First-principles data

When bulk AsGa2P (alloy, F-43m) is measured, the band gap is 2.0 eV (300 K). With LDA+SOC, we obtain for the (11-20) AsGa₂P surface (space group P3m1) (3.9 Å film) a theoretical VBM–CBM gap of 1.76 eV.

With rSCAN, we obtain for the (10-10) surface of hcp Ir (space group P63/mmc) (14.1 Å film) an electronic DOS in a window of about ±0.2 eV centered on the Fermi energy of 1.265 states/eV per atom.